Computed values

Q: What does HSE06 give for a neutral vacancy on the C sublattice (site 2 of 2) in tetragonal C3Si5 (I-42m) (40-atom cell)?
A: The computed largest eigenvalue gap in the neighborhood of the Fermi level is 0.757 eV and the computed E_LUMO − E_HOMO is 0.757 eV.

Q: What does HSE06 give for a Sn atom occupying a Se lattice site in cubic SeZn (1 in 16) (remark: doubtful)?
A: The computed largest eigenvalue gap in the neighborhood of the Fermi level is 1.132 eV, the net magnetic moment of the simulation cell (spin only) is 0.250 Bohr magnetons and the largest on-site spin moment is 0.068 Bohr magnetons.
Experimentally, SeZn (F-43m) has a band gap of 2.7 eV (p-type).

Q: What does HSE06 give for a neutral vacancy on the O sublattice (3-fold site) in monoclinic Cu3O4Ti (P2/m) (32-atom cell)?
A: The computed largest eigenvalue gap in the neighborhood of the Fermi level is 0.863 eV, the computed E_LUMO − E_HOMO is 0.863 eV, the net magnetic moment of the simulation cell (spin only) is 2 Bohr magnetons and the largest on-site spin moment is 0.739 Bohr magnetons.
Measurements on undoped Cu3O4Ti (phase not stated) find an optical gap of 2.15 eV (powder, Tauc plot with exponent 1/2, UV-Vis DRS Tauc plot).

Task: estimate the DSH result for rhombohedral Al6BP7 (R3m).
Answer: computed largest eigenvalue gap in the neighborhood of the Fermi level 2.055 eV and computed E_LUMO − E_HOMO 2.055 eV

Q: What does r2SCAN give for a Bi atom occupying a Te lattice site in rhombohedral ordered GeS0.5Te0.5 (R3m) (14.3% Bi)?
A: The computed largest eigenvalue gap in the neighborhood of the Fermi level is 0.388 eV and the computed E_LUMO − E_HOMO is 0.000 eV.

Q: What does HSE06 give for a Se atom occupying an O lattice site (site 9 of 9) in monoclinic Ba2O9V3 (P21) (1 in 18)?
A: The computed largest eigenvalue gap in the neighborhood of the Fermi level is 2.859 eV, the computed E_LUMO − E_HOMO is 2.859 eV, the net magnetic moment of the simulation cell (spin only) is 2 Bohr magnetons and the largest on-site spin moment is 0.782 Bohr magnetons.

Task: estimate the HSE06 result for F substituting for O (site 4 of 4) in GdInO3 (P63cm) (1 in 18).
Answer: computed largest eigenvalue gap in the neighborhood of the Fermi level 2.721 eV and computed E_LUMO − E_HOMO 0.000 eV

Q: What does HSE06 give for a Mg atom occupying a Sn lattice site in chalcopyrite CdP2Sn (1 in 8)?
A: The computed largest eigenvalue gap in the neighborhood of the Fermi level is 1.183 eV and the computed E_LUMO − E_HOMO is 0.000 eV.
In experiments on undoped CdP2Sn (I-42d), the band gap is 1.23 eV (77 K, direct, A transition, photoluminescence).

Q: What does PBEsol+D3(BJ) give for a neutral vacancy on the Te sublattice (site 6 of 6) in triclinic CdMg2Te6Zn3 (P1) (24-atom cell)?
A: The computed largest eigenvalue gap in the neighborhood of the Fermi level is 1.408 eV and the computed E_LUMO − E_HOMO is 1.408 eV.

Task: estimate the HISS result for a neutral vacancy on the S sublattice in a sheet of GeS (32-atom cell).
Answer: computed largest eigenvalue gap in the neighborhood of the Fermi level 1.912 eV and computed E_LUMO − E_HOMO 1.912 eV

Q: What does TM give for a neutral Al vacancy (site 6 of 6) in Al3NP2 (P3m1) (48-atom cell) (remark: doubtful: the moment doesn't fit the electron count, so bands are partly filled on this k-mesh)?
A: The computed largest eigenvalue gap in the neighborhood of the Fermi level is 0.535 eV and the computed E_LUMO − E_HOMO is 0.000 eV.

Task: estimate the HSE06 result for a S atom occupying a P lattice site (site 1 of 4) in orthorhombic ordered AlP0.625Sb0.375 (Amm2) (1 in 20) (remark: doubtful: the k-mesh, or the interpolation on it, may be too coarse).
Answer: computed largest eigenvalue gap in the neighborhood of the Fermi level 1.118 eV

Task: estimate the HSE06+D3(BJ) result for a neutral vacancy on the Se sublattice (site 3 of 6) in monoclinic GaIn7Se6Te2 (Pm) (32-atom cell).
Answer: computed largest eigenvalue gap in the neighborhood of the Fermi level 0.804 eV and computed E_LUMO − E_HOMO 0.804 eV

Task: estimate the PBEsol result for a Zr atom occupying a K lattice site in rhombohedral KNbO3 (1 in 7).
Answer: computed largest eigenvalue gap in the neighborhood of the Fermi level 2.173 eV and computed E_LUMO − E_HOMO 0.000 eV

Q: What does DD-r²SCANH give for cubic perovskite BaO3Sn?
A: The computed largest eigenvalue gap in the neighborhood of the Fermi level is 3.668 eV and the computed E_LUMO − E_HOMO is 3.668 eV.
In the lab, BaO3Sn (Pm-3m) shows a band gap of 2.95 eV (cubic perovskite, single crystal, optical transmission).

Q: What does LDA give for K2LiSb (Cmcm)?
A: The computed largest eigenvalue gap in the neighborhood of the Fermi level is 0.697 eV and the computed E_LUMO − E_HOMO is 0.697 eV.

Task: estimate the optB86b-vdW result for triclinic ordered ZnS0.5Se0.5 (P1).
Answer: computed largest eigenvalue gap in the neighborhood of the Fermi level 1.537 eV and computed E_LUMO − E_HOMO 1.537 eV

Q: What does r2SCAN give for Nb substituting for Ga in hexagonal GaTe (P63/mmc) (1 in 16) (remark: doubtful: a missing or small moment may come from starting with too little spin, or none)?
A: The computed largest eigenvalue gap in the neighborhood of the Fermi level is 0.273 eV and the computed E_LUMO − E_HOMO is 0.000 eV.
In the lab, GaTe (P63/mmc) shows a smallest direct gap of 1.45 eV (film, optical transmission).

Task: estimate the LDA result for a neutral S vacancy (site 3 of 5) in Pb5SnS5Se (Pm) (24-atom cell).
Answer: computed largest eigenvalue gap in the neighborhood of the Fermi level 0.213 eV and computed E_LUMO − E_HOMO 0.000 eV

Task: estimate the DD-r²SCANH result for a neutral I interstitial in GeI2 (R-3m) (36-atom cell).
Answer: computed largest eigenvalue gap in the neighborhood of the Fermi level 1.077 eV, computed E_LUMO − E_HOMO 0.988 eV, net magnetic moment of the simulation cell (spin only) 1 Bohr magnetons and largest on-site spin moment 0.466 Bohr magnetons
Experiment gives undoped GeI2 (P-3m1) a band gap of 2.59 eV (optical measurement).

Task: estimate the r²SCAN+D3(BJ) result for a Br atom occupying a S lattice site (site 1 of 5) in 15R-SZn (1 in 15).
Answer: computed largest eigenvalue gap in the neighborhood of the Fermi level 2.555 eV and computed E_LUMO − E_HOMO 0.000 eV
Experimentally, undoped SZn (phase not stated) has a band gap of 3.54 eV (300 K, direct).

Q: What does vdW-DF-cx give for a Fe atom occupying an In lattice site in orthorhombic InLa3O6 (Cmc21) (1 in 4)?
A: The computed largest eigenvalue gap in the neighborhood of the Fermi level is 1.661 eV and the computed E_LUMO − E_HOMO is 1.661 eV.

Task: estimate the r²SCAN-L result for orthorhombic CdS3SeZn3 (Pmm2).
Answer: computed largest eigenvalue gap in the neighborhood of the Fermi level 1.733 eV and computed E_LUMO − E_HOMO 1.733 eV

Q: What does HSE06 give for hexagonal CaINSr (P63mc)?
A: The computed largest eigenvalue gap in the neighborhood of the Fermi level is 3.087 eV and the computed E_LUMO − E_HOMO is 3.087 eV.